Computed values

At the GFN1-xTB (tight binding) level, spinel ZnGa2O4 (Fd-3m) (+3% uniaxial strain along [111], other dimensions held) shows a strain energy of 4.785 meV per atom and a uniaxial tensile stress (negative in compression) of 4.189 GPa. In the lab, unstrained Sb2Te3 (tellurantimony, tellurobismuthite type, R-3m) shows a = 4.25, c = 30.4 Å. In the lab, unstrained Sb2Te3 (tetradymite, R-3m) shows a density of 6.44 g/cm³. According to PBE+D3(BJ), Sb2Te3 (antimony telluride) (R-3m) (+1% biaxial strain parallel to (0001)) has a lattice parameter a of 4.317 angstrom, a c-axis lattice parameter of 29.50 angstrom, a crystallographic density D_x of 6.553 g/cm³, an average nearest-neighbor distance of 3.045 angstrom, a minimum distance from Sb to its nearest neighbors of 3.016 angstrom and a longest Sb bond length in the first coordination shell of 3.159 angstrom. According to PBE+D3(BJ), Mo3ReS6Se2 (Cm) (-2.25% biaxial strain in the (100) plane) has a longest Re bond length in the first coordination shell of 2.539 angstrom and a lattice strain perpendicular to the (100) planes of 1.035 %. According to mBJ, Pb2ZrTiO6 (PZT 50/50) (P4/mmm) has a calculated minimum vertical band gap of 3.076 eV. According to HSEsol, TaNb2VO10 (Pm) (+2% uniaxial strain along [010], other dimensions held) has a calculated minimum vertical band gap of 3.084 eV. At the RPBE level, a sheet of Sn2SSe3 shows a harmonic mean of the directional hole effective masses of 0.406 m_0. At the PBE level, Cu2ZrN2 (P-3m1) (remark: doubtful) shows a density of states within about 0.2 eV of the Fermi energy of 0.025 states/eV per atom. At the r2SCAN level, Ruddlesden–Popper Sr2FeO3F (+1% biaxial strain parallel to (001)) (remark: doubtful) shows a density of states within about 0.4 eV of the Fermi energy of 0.106 states/eV per atom and a near-E_F spin polarization of -40.18 %. At the r2SCAN level, a two-dimensional crystal of SnGeS2Se2 (uniaxial ε = +2% along the shortest lattice translation) shows a transverse in-plane strain ε_trans of -0.540 %. In experiments on unstrained NbN (P63/mmc), the volume is 10.55 Å³/atom (diffraction). At the r2SCAN level, anti-NiAs-type niobium nitride (-1% biaxial strain parallel to (0001)) shows a volume of 10.5 Å3/atom. According to PBEsol, ordered CdSe0.5S0.5 (P-4m2) has a volume of 26.5 Å3/atom. According to PBE, RbNaH2O2 (Pm) (+2% biaxial strain in the (001) plane) has a calculated band-gap energy of 2.51 eV. According to PBE+U, NbTiO4 (P21/c) has a density of states within about 0.4 eV of the Fermi energy of 0.385 states/eV per atom, a near-E_F spin polarization of 60.42 % and a largest local spin magnetic moment μ_spin of 0.500 Bohr magnetons. According to r2SCAN, Si5C3Ge2 (Cm) (under uniaxial strain of +3.6% in the [001] direction) has a density of states within about 0.2 eV of the Fermi energy of 0.214 states/eV per atom. According to MACE-MPA-0 (machine-learned potential), Ca2AlTaO6 (P4/mmm) (remark: without LO-TO splitting) has a highest Γ-point phonon frequency of 774 cm-1. At the PBE level, PdIr (R-3m) (+1.2% biaxial strain parallel to (0001)) shows a ⟨v_F⟩ of 3.897 10⁵ m/s, a strain energy of 6.540 meV per atom and an average in-plane normal stress (+ tensile, − compressive) of 5.592 GPa. According to PBEsol, fcc tungsten (remark: doubtful: the cell is unstable against strain in DFT) has a C11 of 82.09 GPa, a C12 of 412.0 GPa and a C44 of -128.6 GPa. According to PBEsol, BaIn (Pm-3m) (remark: without LO-TO splitting) has a highest Γ-point phonon frequency of 94 cm-1. According to HSE06@PBE, BaAl2ZrO6 (R32) (under 12 GPa pressure) has a calculated band-gap energy of 5.04 eV. When unstrained Fe0.5Ni0.5 (alloy, Fm-3m) is measured, the ordered moment is 2.6 μB (for Fe, neutron diffraction and magnetometry). According to r2SCAN, NiFe (P4/nmm) (-2% biaxial strain parallel to (110)) has a density of states within about 0.2 eV of the Fermi energy of 0.872 states/eV per atom, a ⟨v_F⟩ of 3.221 10⁵ m/s, a near-E_F spin polarization of -67.28 % and a largest local spin magnetic moment μ_spin of 2.838 Bohr magnetons. According to PBEsol, MgZn2O3 (P-3m1) has a volume of 9.6 Å3/atom. At the r2SCAN level, ordered Ge0.375Si0.625 (Cm) (under 4 GPa pressure) shows a calculated band-gap energy of 0.48 eV. At the PBEsol level, LaFe2BiO6 (R32) shows a crystallographic density D_x of 8.267 g/cm³, an average nearest-neighbor distance of 2.029 angstrom, a lattice parameter a of 5.454 angstrom, a c-axis lattice parameter of 13.00 angstrom and a Fe-site bond length averaged over the 6 nearest neighbours of 1.939 angstrom. At the PET-OMAD-S+D3(BJ) (machine-learned potential) level, Cs2Au2I3Cl3 (Fmm2) (under uniaxial strain of -1.2% in the [001] direction) shows a volume of 32.0 Å3/atom. In experiments on unstrained ZnTa2O6 (Pbcn), the volume is 11.32 Å³/atom (diffraction). At the PBE level, ZnTa2O6 (P42/mnm) (-2.4% uniaxial strain along [110]) shows a volume of 11.7 Å3/atom. At the LDA level, ordered Al0.5Ga0.5N (Pmc2_1) shows a volume of 10.7 Å3/atom. At the PBEsol level, BaLa2ZrO6 (P2_1/c) (under uniaxial strain of -2% in the [010] direction) shows a strain energy of 1.088 meV per atom and a uniaxial tensile stress (negative in compression) of -0.982 GPa. At the PBE level, TiNbC (R3m) shows a calculated band-gap energy of 0.00 eV. Experimentally, Be4TeO7 (F-43m) has a volume of 9.06 Å³/atom (diffraction). According to PET-OMat-S (machine-learned potential), Be4TeO7 (F-43m) has a volume of 9.4 Å3/atom. At the r2SCAN level, Ag5NiSn2 (Pmm2) (+6.75% shear strain between [001] and [010]) shows a density of states within about 0.2 eV of the Fermi energy of 0.346 states/eV per atom, a strain energy of 3.970 meV per atom and a tangential stress of 1.122 GPa. According to LDA, Li2NaBi (Fm-3m) has a calculated band-gap energy of 0.33 eV. At the PBEsol level, GaAlNP (Cm) (-3% biaxial strain parallel to (010)) shows a lattice parameter a of 12.42 angstrom, a cell length b of 3.564 angstrom, a c-axis lattice parameter of 5.858 angstrom, a crystallographic density D_x of 4.088 g/cm³, an average nearest-neighbor distance of 2.031 angstrom and a minimum distance from Ga to its nearest neighbors of 1.964 angstrom.